First-principles data

With rVV10, we obtain for C5H6O2 in P21/c, #14 (under 1.5 GPa) (remark: doubtful: the cell isn't fully relaxed) a volume of 7.9 Å³ per atom. Measurements on C5H6O2 (P21/c) at ambient pressure find a volume of 9.14 Å³/atom (163 K, diffraction).